Formula	Symmetry	Case	measured	Theory	Remark	Result
CaV₃Sb₄	Fmmm, no. 69	-	-	a learned potential, on slabs that it relaxed and DFT didn't	-	⟨γ⟩_Wulff (MLIP-relaxed slabs, not DFT-relaxed) 0.81 J/m2; area fraction of the dominant facet family in the Wulff shape (MLIP-relaxed slabs, no DFT relaxation) 43 %; flatness of the Wulff construction from slabs optimized with a machine-learned interatomic potential and not with DFT 2.05; elongation of the Wulff construction from slabs optimized with a machine learning interatomic potential but not with DFT 1.02; sphericity of the equilibrium crystal shape from slabs relaxed with a machine-learning potential rather than DFT 0.86
BaTi₁₅C₁₂O₆	P-31m, no. 162	-	-	r2SCAN	-	shear elastic modulus 100 GPa; elastic modulus 252 GPa
Tl3VO4	P63	-	-	r²SCAN+rVV10	-	magnetic moment 0.00 μB/atom
Ga₂AlTaSb₂O₁₂	P2/c, no. 13	-	-	HSE06	-	calculated Eg 3.81 eV
Ba₂LuGaSe₅	Cmc2₁, no. 36	-	-	HSE06	-	calculated Eg 2.01 eV
brannerite-type CeTi₂O₆	-	-	formation enthalpy -2949 kJ/mol (298 K, oxide melt drop solution calorimetry)	PBE0	-	ΔEf -3.32 eV/atom
Ce₂Mo₃O₁₂	C2/c, no. 15	-	Ce2Mo3O12 (phase not stated): density 4.83 g/cm³	r2SCAN	-	crystallographic density Dx 5.00 g/cc; ΔE vs. competing phases -16 meV atom⁻¹; atomization energy per atom 6.17 eV/atom
Cs4Li3AlAs2Te2	Pccm	-	-	r²SCAN+rVV10	-	shear elastic modulus 12 GPa; elastic modulus 31 GPa
RbGa₃F₈	P4/nmm, no. 129	-	-	derived from HSE06, and from the study of self-trapping (r²SCAN+rVV10, with the carrier's self-interaction removed), with any spin-orbit correction	-	calculated bandgap with any SOC correction, minus the depth of the hole polaron level 1.56 eV
Hf₂TiWC₄	P2/m, no. 10	-	-	r2SCAN	-	compression modulus 285 GPa
Cs2Mn2ZnAlAs4	C222	-	-	r2SCAN	-	compression modulus 32 GPa
lithium niobate-type magnesium metagermanate	-	-	-	r²SCAN+rVV10, without spin-orbit coupling, over all directions	-	electron effective mass 0.40 m_0
NiInO₃	R3, no. 146	-	-	r2SCAN	the magnetic order is undecided	maximum local magnetic moment 1.44 Bohr magnetons; μ0M 0.22 T; energy of the lowest non-ferromagnetic order relative to the ferromagnetic state 0.8 meV per magnetic atom
Ba2La(CO3)3F	P21/m	(100) surface	-	r2SCAN	-	surface energy γ 0.41 J/m2
Bi₆UO₁₂	R-3, no. 148	-	-	r2SCAN	-	crystallographic density Dx 8.96 g/cc; ΔE vs. competing phases -13 meV atom⁻¹; atomization energy per atom 4.55 eV/atom
Mg15TiV4O20	P21/m	-	-	r²SCAN+U	-	volume 9.5 Å³/atom
Cs12Ag5BiCuV5Te20Se4	F222	-	-	r²SCAN+rVV10	-	magnetic moment 0.00 μB/atom
CoIrGa2	Fm-3m	-	-	r2SCAN	-	ΔEf -0.34 eV/atom
CdCoS₂	R-3m, no. 166	-	-	r²SCAN+rVV10	-	crystallographic density Dx 5.63 g/cc; ΔE vs. competing phases 158 meV atom⁻¹; atomization energy per atom 3.60 eV/atom
SnGeSeS	Pmc2₁, no. 26	-	-	HSE06	-	calculated Eg 0.77 eV
SnSO4	Pnma	-	-	r²SCAN+rVV10	-	shear elastic modulus 16 GPa; elastic modulus 42 GPa
SrMgTe₂	P-3m1, no. 164	-	-	r²SCAN+rVV10	-	volume 31.3 Å³/atom
Hg₄Ti₆Ta₄O₂₅	P-1, no. 2	-	-	r²SCAN+U	-	magnetic moment 0.00 μB/atom
SnTe₂ (tin ditelluride)	Pa-3, no. 205	-	-	r2SCAN	-	compression modulus 32 GPa